We ran PBEsol on Hg3Se2 [P-421m] and found that its volume is 27 Å3/atom.
We ran PET-OMat-S (machine-learned potential) on PtCu6 [R-3m] and found that its minimum optical phonon frequency ω_min at the Γ point (imaginary modes negative) is 41.24 cm^-1.
We ran HSE06@PBE on a 2D form of Sb2OTe2 (+0.75% in-plane biaxial strain) and found that its calculated bandgap is 1.6 eV.
We ran AM05 on SnCdS2 [P4mm] (remark: doubtful) and found that its density of states within about 0.2 eV of the Fermi energy is 0.132 states/eV per atom.
We ran PBE0@PBE on BaSrZr2O6 [P4/mmm] and found that its calculated bandgap is 5.8 eV.
We ran r2SCAN+rVV10+SOC on elemental selenium (Se) [P3121] (at p = 1.5 GPa) and found that its minimum optical phonon frequency ω_min at the Γ point (imaginary modes negative) is 123.9 cm^-1.
When CdSn2GeO4 [Cm] is calculated with optB88-vdW (remark: doubtful), the hole effective mass (harmonic mean over directions) is 1.663 mₑ.
When Cd3SeTe2 [P3m1] is calculated with PET-OMAD-S (machine-learned potential), the volume is 32 Å3/atom.
We ran HSE06@PBE on NaCl-type lithium iodide (ε_biax = -3% in the (001) plane, all other strains zero) and found that its calculated E_g (direct) is 5.708 eV. Experiment gives unstrained LiI (Fm-3m) an optical gap of 5.94 eV (lowest exciton peak).
We ran HSEsol on Lu2InGaO6 [R3] and found that its calculated E_g (direct) is 4.401 eV.
When cryolite-type Na3LuF6 is calculated with PET-MAD-S 1.6 (machine-learned potential), the shear modulus (VRH average) is 21.83 GPa, the isotropic Young's modulus in the Voigt–Reuss–Hill (VRH) scheme is 56.33 GPa, the Poisson's ratio from the Hill-averaged bulk and shear moduli is 0.290, the longitudinal sound velocity v_l (polycrystalline) is 4.096 km/s, the polycrystalline transverse sound velocity is 2.228 km/s and the Θ_D (elastic) is 310.7 K.
When Bi [Fm-3m] is calculated with r2SCAN, the density of states within about 0.2 eV of the Fermi energy is 0.724 states/eV per atom and the ⟨v_F⟩ is 12.60 10⁵ m/s.
We ran PBE on Zn3S2Se [P3m1] (ε_biax = +2.4% in the (11-20) plane, all other strains zero) and found that its minimum optical phonon frequency ω_min at the Γ point (imaginary modes negative) is 57.60 cm^-1.
We ran PBE on Fe2RhCo [Cmcm] and found that its first-shell Rh bond distance (max.) is 2.932 Å.
When Sr2ScTaO6 [Amm2] (+1.8% shear deformation between [001] and [100]) is calculated with PBE (remark: doubtful: the cell may not be fully relaxed), the calculated E_g (direct) is 1.552 eV.
When CoFe [Cmmm] (-3% biaxial strain in the (001) plane) is calculated with EAM (force field), the volume is 11 Å3/atom. Experimentally, unstrained CoFe (Pm-3m) has a volume of 11.66 Å³/atom (diffraction).